Crystal; Symmetry; System; Theory; Remark; Result; experimental value
Cu3NiO6; Cmmm; Cl-for-O substitution (4-fold site), site fraction 1/18; PBEsol; doubtful; substitution energy E_sub 0.95 eV; -
La8PtAu2; C2/m; (110) surface, 15.0 Å film; HSE12s; doubtful: it includes the strain energy of another functional's geometry; E_surf 0.80 J m-2; -
Cu3Nb2O8; P-1; -; PBEsol; "not the ground state; doubtful: the moment doesn't fit the electron count, so bands are partly filled on this k-mesh"; "spin polarisation near the Fermi level -8.53 %; maximum local spin moment 0.541 μ_B"; ordered moment = 0.89 μB (for Cu, the larger of two copper sites' moments, at 1.6 K, by neutron diffraction, on a powder)
L12 ZrRh3; Pm-3m; Na substituting for Zr, 1 in 8; r2SCAN; -; density of states N(E) averaged over approximately E_F ± 0.4 eV 0.870 states/eV per atom; -
Ti2Pd2In; P4/mbm; -; PBEsol; -; "elastic tensor component C33 169.0 GPa; elastic tensor component C44 59.65 GPa; polycrystalline Poisson's ratio ν (Hill average) 0.352; aggregate compressional wave velocity V_P 5.018 km s⁻¹; shear sound speed (polycrystalline) 2.397 km s⁻¹; Θ_D (elastic) 314.8 K"; -
HfCs2BrI5; I4mm; neutral H at an interstitial site, 36-atom supercell, elemental reference states; PET-OMat-S (machine-learned potential); -; E_f 1.52 eV; -
AgRb2Br3; Pnma; Pb-for-Ag substitution, site fraction 1/8; PBEsol; doubtful; "net spin magnetic moment per cell 0.251 μ_B; maximum local spin moment 0.095 μ_B"; -
orthorhombic cobalt diselenide(010) surface; -; 14.3 Å thick film; LDA; -; workfunction 5.35 eV; -
Ti3B4(100) surface; Immm; 7.6 Å thick film; PBEsol; -; density of states N(E) averaged over approximately E_F ± 0.2 eV 0.473 states/eV per atom; -
ReMg15P8N24; P1; -; PBEsol; doubtful; calculated maximum gap around the Fermi energy 1.186 eV; -
Sn2InNi5; Cmmm; -; HSE03; -; calculated electronic band gap 0.00 eV; -
SnGaPd2Sr; P4/nmm; -; r2SCAN; -; formation energy from the elements -0.74 eV per atom; -
UReB4; Cmmm; -; HSEsol; -; density of states N(E) averaged over approximately E_F ± 0.4 eV 0.408 states/eV per atom; -
AlGa2Sb3; Cmc21; -; HSE06; -; calculated electronic band gap 0.99 eV; -
Rh3Cr(11-20) surface; P-6m2; 6.6 Å thick film; r2SCAN; doubtful; net magnetic moment μ 0.45 μB/atom; -
YKSiS4; P21; -; HSE06; -; formation energy from the elements -1.58 eV per atom; -
Mg3RhPd2Ga3; P-62m; -; HSE06; -; density of states N(E) averaged over approximately E_F ± 0.4 eV 0.300 states/eV per atom; -
Ir8Cu; I4/mmm; (100) surface, 12.1 Å film; PBEsol; -; E_surf 3.32 J m-2; -
Y5Cd; P4/mmm; -; PET-MAD-S 1.6 (machine-learned potential); -; "G_VRH 20.17 GPa; modulus of elasticity (Hill average) 51.97 GPa; elastic tensor component C11 64.22 GPa; elastic tensor component C12 21.90 GPa; elastic tensor component C13 35.19 GPa; elastic tensor component C33 54.94 GPa"; -
Sb2Se2Te; R-3m; -; HSE06+D3(BJ); -; "calculated maximum gap around the Fermi energy 0.529 eV; calculated HOMO-LUMO energy gap ΔE_HL 0.529 eV"; -
InAgAu4; P2/m; -; HSE06; -; calculated electronic band gap 0.00 eV; -
Rh2SrO6(11-20) surface; P-31m; 10.4 Å thick film; HSE06; doubtful: it includes the strain energy of another functional's geometry; E_surf 0.81 J m-2; -
Ni7Cu2; P-31m; (11-20) surface, 6.4 Å film; PBEsol; -; "average nearest-neighbour interatomic distance 2.384 Å; slab thickness d between the centres of the outermost atoms 5.366 Å; closest atom–atom distance 2.355 Å"; -
Ni4Al; I4/m; (001) surface, 3.5 Å film; PBEsol+DMFT; -; "highest long-lived on-site d-electron moment in the paramagnetic (PM) phase 0.293 μ_B; largest instantaneous d-shell moment m_inst 1.003 μ_B; quasiparticle mass enhancement 2.262"; -
Cu2AgSrSb2; P-3m1; -; r2SCAN; -; calculated electronic band gap 0.00 eV; -
AlGa2Y6(10-10) surface; P-62m; 13.5 Å thick film; BEEF-vdW; -; workfunction 3.01 eV; -
InLaCa2Se4; P2/m; -; SCAN; -; formation energy from the elements -1.84 eV per atom; -
Zn2MgTe3(100) surface; I-4m2; 10.9 Å thick film; r2SCAN+D4; -; ionisation energy 5.59 eV; -
CdSr2O3(10-10) surface; P-3m1; 9.2 Å thick film; SCAN+rVV10; doubtful: it includes the strain energy of another functional's geometry; E_surf 1.54 J m-2; -
In5Hf4Sc; P4/mmm; neutral In-on-Sc antisite defect, 40-atom supercell, elemental reference states; MACE-MPA-0 (machine-learned potential); -; E_f 0.87 eV; -
Sc2Y3Sb3; P63/mcm; Lu-for-Y substitution, site fraction 1/12; EV93; -; density of states N(E) averaged over approximately E_F ± 0.4 eV 0.797 states/eV per atom; -
Nb4SiBi2(100) surface; I4/mcm; 10.5 Å thick film; GAM; doubtful: it includes the strain energy of another functional's geometry; E_surf 1.31 J m-2; -